Simulation summary

KZn13 (Fm-3c) / DFT-r2SCAN / V/N: 16.0 Å³ per atom; vs experimental value: volume = 16.94 Å³/atom (diffraction)
AgCd2GaSe2S2 (Cm) / r2SCAN+rVV10 / electron mass parallel to the b-axis: 0.11 m₀ / m$_e$* (5° from [001]): 0.17 m₀ / conduction-band effective mass 5° off the bc-plane normal: 0.24 m₀
Ca$_2$Zn$_{16}$Al (R3m) / DFT-r2SCAN / Zn 3d orbital occupancy per atom: 10 / occupied Zn 3d band centre relative to E$_F$: -7.78 eV / Al 3p orbital occupancy per atom: 3.6 / occupied Al 3p band centre relative to E$_F$: -3.61 eV
RbY$_2$Cu$_3$S$_5$ (Cmcm) / r2SCAN shifted to the HSE06 gap / RI (long-wavelength limit): 2.56 / electronic part of the relative permittivity (ε$_{el}$): 6.54 / refractive index at 589 nm: 2.79 / birefringence Δn at long wavelengths: 0.083 / Δn at 589 nm: 0.133 / optical absorption edge at 1 μm⁻¹ (direct transitions only): 2.76 eV
Mg$_5$Au$_3$In (P6$_3$/mcm) / DFT-r2SCAN / elastic shear modulus: 17.7 GPa / modulus of elasticity: 49.0 GPa / Poisson's ratio: 0.39 / density: 8.05 g cm⁻³ / B: 71.6 GPa / universal anisotropy index A^U: 2.2
Ba$_3$Sr$_3$AgIn$_2$ (P-62m) / DFT-r2SCAN / Ba-5d N(E$_F$) per eV per Ba atom: 0.91 / Sr-4d N(E$_F$) per eV per Sr atom: 0.47 / Ag-4d N(E$_F$) per eV per Ag atom: 0.017 / In-5s N(E$_F$) per eV per In atom: 0.028 / In-5p N(E$_F$) per eV per In atom: 0.89
Ca$_2$FePt$_2$ (Immm) / DFT-r2SCAN / magnetic moment: 0.00 μB/atom
C$_{16}$H$_{11}$N$_3$ (P-1) / DFT-HSE06 / calculated band gap E$_g$: 3.88 eV